DFT results

When Ga3AlP2SbAs [Cm] (3:3 superlattice) is calculated with PET-OMat-S (machine-learned potential), the mean atomic volume is 23.7 A^3/atom. We ran PET-OMAD-S (machine-learned potential) on NaLiTeSe [P3m1] (2:2 superlattice) and found that its mean atomic volume is 24.8 A^3/atom. We ran DFT-PBE on AgPt [Pmmm] (3 + 3 superlattice) and found that its mean atomic volume is 16.5 A^3/atom. When WSSe [P-6m2] is calculated with PET-OMAD-S+D3(BJ) (machine-learned potential), the mean atomic volume is 17.6 A^3/atom. We ran MACE-MPA-0+D3(BJ) (machine-learned potential) on WMoS4 [P-6m2] and found that its mean atomic volume is 17.9 A^3/atom. We ran PET-OMat-S (machine-learned potential) on HfCd2 [Fd-3m] and found that its mean atomic volume is 21.3 A^3/atom. When GaAlP2 [P3m1] is calculated with DFT-PBEsol, the mean atomic volume is 20.3 A^3/atom. We ran DFT (LDA) on HfWS2Se2 [P3m1] (1:1 superlattice) and found that its mean atomic volume is 20.0 A^3/atom. We ran DFT-PBEsol on HfZr2MoC2N2 [Cm] (1 + 1 superlattice) and found that its mean atomic volume is 12.1 A^3/atom. When LaYO3 [P3m1] (3 + 3 superlattice) is calculated with PET-MAD-S 1.6 (machine-learned potential), the mean atomic volume is 14.9 A^3/atom. Experimentally, CaH2 (Pnma) has a volume of 12.23 Å³/atom (293 K, diffraction). We ran PBE+D3(BJ) on CaH2 [Fm-3m] and found that its mean atomic volume is 12.8 A^3/atom. When BiAlO3 [R3m] is calculated with DFT-PBEsol, the mean atomic volume is 11.1 A^3/atom. We ran DFT-PBEsol on NiPt2 [Fm-3m] and found that its mean atomic volume is 15.2 A^3/atom. We ran DFT-PBEsol on AlInB2N4 [P3m1] (3:3 superlattice) and found that its mean atomic volume is 9.2 A^3/atom. We ran EAM (force field) on Co3Pd [Imm2] and found that its mean atomic volume is 12.2 A^3/atom. We ran SevenNet-l3i5 (machine-learned potential) on MgZnSn2Se4 [Pm] (1:1 superlattice) and found that its mean atomic volume is 28.7 A^3/atom. When Ti2MoWSe2S2 [P3m1] (1:1 superlattice) is calculated with DFT-r2SCAN, the mean atomic volume is 15.6 A^3/atom. When Sn2SSe [P4/mmm] is calculated with SevenNet-l3i5 (machine-learned potential), the mean atomic volume is 26.3 A^3/atom. In the lab, Cr (Im-3m) shows a volume of 11.99 Å³/atom (diffraction). We ran DFT (LDA) on bcc chromium and found that its mean atomic volume is 10.8 A^3/atom. We ran DFT-PBEsol on Zr2CSe MAX phase [P63/mmc] and found that its mean atomic volume is 15.9 A^3/atom. We ran DFT-PBE on ZnCdSe2 [P3m1] and found that its mean atomic volume is 26.6 A^3/atom. When Hg2SSe [P-4m2] is calculated with PET-MAD-S 1.6 (machine-learned potential), the mean atomic volume is 27.9 A^3/atom. We ran rev-vdW-DF2 on SnGe3S2TeSe [Pm] (2:2 superlattice) and found that its mean atomic volume is 24.6 A^3/atom. We ran DFT-PBEsol on MnCoPt2Pd2Ni2 [Pmmm] (2:2 superlattice) and found that its mean atomic volume is 13.0 A^3/atom.